Simulation summary

Compound	Symmetry	Functional	Formation energy per atom [eV atom⁻¹]	expt.
orthorhombic diruthenium trisilicide	-	rev-vdW-DF2	-0.59	-
A15 Mo3Al	Pm-3n	PET-MAD (a learned potential that was trained on r2SCAN), at its own relaxed structure and not DFT's	-0.25	-
triuranium silicide (U3Si)	I4/mcm	r2SCANh	-0.31	formation enthalpy -100 kJ/mol (fluorine bomb calorimetry)
monoclinic nickel(II) tungstate	-	r2SCAN	-2.00	formation enthalpy -1128.4 kJ/mol (298 K)